{"compound": "monoclinic PtPd₃Ag₂ (001) surface", "space_group": "P2₁/m", "system": "slab thickness = 8.4 Å", "method": "HSE06 hybrid DFT", "calculated band gap [eV]": 0.0}
{"compound": "monoclinic Cs₄PdPtTe₄", "space_group": "C2/m", "method": "rev-vdW-DF2", "calculated band gap [eV]": 0.7}
{"compound": "Hf₃RhCo₂Al₃", "system": "(101̄0)-oriented film, roughly 12 angstroms thick, using the ordered phase's crystallographic axes, outermost hafnium atoms replaced by titanium", "method": "HSE06 hybrid DFT", "calculated band gap [eV]": 0.0}
{"compound": "tetragonal YZn₂Ga₂", "space_group": "P4/nmm", "method": "HSE06 hybrid DFT", "calculated band gap [eV]": 0.0}
{"compound": "Ta8Co", "space_group": "I4/mmm", "system": "(110) surface, 13.5 Å film", "method": "DFT (PBEsol)", "calculated band gap [eV]": 0.0}
{"compound": "LiAuS2", "space_group": "C2/m", "system": "(100) surface, 16.8 Å film", "method": "HSE06 hybrid DFT", "remark": "doubtful: two programs disagree under PBEsol", "calculated band gap [eV]": 1.0}
{"compound": "rhombohedral CsRb₂Ag₃As₂", "space_group": "R3̄m", "method": "DD-r²SCANH", "calculated band gap [eV]": 2.3}
{"compound": "monoclinic TlInTiF₆ (010) surface", "space_group": "Cm", "system": "slab thickness = 6.0 Å", "method": "r2SCAN meta-GGA", "calculated band gap [eV]": 2.8}
{"compound": "GaS2", "space_group": "P-1", "system": "sheet, 3 layers", "method": "PBEsol+D3", "calculated band gap [eV]": 1.0}
{"compound": "tetragonal TiAlIr₂Co₈", "space_group": "P4̄m2", "method": "r2SCAN meta-GGA", "remark": "doubtful", "calculated band gap [eV]": 0.0}
{"compound": "monoclinic NaAsS₂", "space_group": "C2/c", "method": "HSE12", "calculated band gap [eV]": 2.3, "experiment": "NaAsS2 (P21/c): band gap = 2.23 eV"}
{"compound": "tetragonal Sr₅Ca (110) surface", "space_group": "P4/mmm", "system": "slab thickness = 13.1 Å", "method": "DFT (PBEsol)", "calculated band gap [eV]": 0.0}
{"compound": "TiTaSb", "space_group": "I4/mmm", "system": "(100) surface, 8.0 Å film", "method": "DFT (PBEsol)", "calculated band gap [eV]": 0.0}
{"compound": "Sc5CO5", "space_group": "C2/m", "system": "(100) surface, 9.4 Å film", "method": "HSEsol", "calculated band gap [eV]": 0.0}
{"compound": "Gd2Ge2O7", "space_group": "C2/m", "method": "HSE06 hybrid DFT", "calculated band gap [eV]": 5.6}
{"compound": "orthorhombic CeIrSb", "space_group": "Pnma", "method": "HSE06 hybrid DFT", "calculated band gap [eV]": 0.0}
{"compound": "CsNa2F3", "space_group": "Immm", "method": "r2SCAN meta-GGA", "calculated band gap [eV]": 6.5}
{"compound": "Ba4N2HBr", "space_group": "R-3m", "system": "(11-20) surface, 6.0 Å film", "method": "HISS", "calculated band gap [eV]": 1.6}
{"compound": "monoclinic HfMoZr₂Se₈", "space_group": "C2/m", "method": "PBEsol+DMFT", "calculated band gap [eV]": 0.0}
{"compound": "ReAl12", "space_group": "Im-3", "method": "HSE06 hybrid DFT", "calculated band gap [eV]": 0.0}
{"compound": "monoclinic Hg₂Zn₃Se₂S₂Te", "space_group": "Pm", "method": "WC", "calculated band gap [eV]": 0.0}
{"compound": "monoclinic Pd₂PtCu₂", "space_group": "Pm", "method": "r2SCAN meta-GGA", "calculated band gap [eV]": 0.0}
{"compound": "hexagonal Hf₃Zr₃CoAlIn", "space_group": "P6̄", "method": "mBEEF", "calculated band gap [eV]": 0.0}
{"compound": "Ca2BiAs", "space_group": "P4/mmm", "method": "HLE17", "calculated band gap [eV]": 0.0}
{"compound": "Hf2AlSi2", "space_group": "Immm", "system": "(100) surface, 5.7 Å film", "method": "HISS", "calculated band gap [eV]": 0.0}
{"compound": "Cs2HfBrCl4I", "space_group": "I4mm", "method": "evGW0@r²SCAN", "calculated band gap [eV]": 6.1}
{"compound": "triclinic Pb₂AuI₇ (100) surface", "space_group": "P1̄", "system": "slab thickness = 8.6 Å", "method": "HSE06 hybrid DFT", "calculated band gap [eV]": 1.7}
{"compound": "CsRb4I5", "space_group": "R-3m", "system": "(11-20) surface, 5.2 Å film", "method": "HSE06 hybrid DFT", "calculated band gap [eV]": 4.6}
{"compound": "orthorhombic Sn₂Se₃ (010) surface", "space_group": "Pnma", "system": "slab thickness = 8.0 Å", "method": "HSE06 hybrid DFT", "remark": "doubtful: the cells may differ in a second way, such as a distortion that only some of them made, so their differences needn't come from the stated change", "calculated band gap [eV]": 2.4}
{"compound": "tetragonal Ti₂Mo₂N₃ (100) surface", "space_group": "I4/mmm", "system": "slab thickness = 8.4 Å", "method": "r2SCAN meta-GGA", "calculated band gap [eV]": 0.0}
{"compound": "trigonal MoAlN₂ (112̄0) surface", "space_group": "P3m1", "system": "slab thickness = 9.0 Å", "method": "rev-vdW-DF2", "calculated band gap [eV]": 0.0}
{"compound": "rhombohedral AlB₄P₃Sb₂", "space_group": "R3m", "method": "HSE12s", "calculated band gap [eV]": 0.8}